| crystal | space group | case | method | remark | highest zone-center phonon [cm-1] | experiment |
|---|---|---|---|---|---|---|
| fluorite-type Sn2Pt | Fm-3m, cubic | +2.4% biaxial strain in the (110) plane, other dimensions held | optB88-vdW | without LO-TO splitting | 119 | - |
| MgZnTe2 | P-4m2 | - | r²SCAN | without LO-TO splitting | 301 | - |
| half-Heusler CoVGe | - | - | r²SCAN | without LO-TO splitting | 300 | - |
| Pd4Au3Al | I4/mmm | - | HSE06 | without LO-TO splitting | 221 | - |
| Zn-Hf-Pt-Pd compound ZnHfPtPd | F-43m, cubic | - | PBEsol | without LO-TO splitting | 155 | - |
| Ru-Ni-Ag compound RuNi2Ag | R-3m, rhombohedral | on the lattice of CoNi2Ag | PBEsol | without LO-TO splitting | 295 | - |
| titanium vanadium tungsten nitride Ti2VWN2 | P4mm, tetragonal | - | PBEsol | without LO-TO splitting | 566 | - |
| LaPd2Ga | R-3m | - | PBEsol | without LO-TO splitting | 198 | - |
| TiCr2 | Fd-3m | -3% biaxial strain in the (001) plane | MACE-MPA-0 (machine-learned potential) | without LO-TO splitting | 371 | - |
| zircon-type HfSiO4 | - | -2% uniaxial strain along [110] | PBEsol | without LO-TO splitting | 1012 | unstrained HfSiO4 (I41/amd): highest zone-centre phonon 1022 cm⁻¹ (powder, Raman spectroscopy) |
| antiperovskite Mg3NAs | Pm-3m, cubic | at 2.5 GPa | PBEsol | without LO-TO splitting | 581 | - |
| CdHg4Se2Te3 | Imm2, orthorhombic | - | PBEsol | without LO-TO splitting | 171 | - |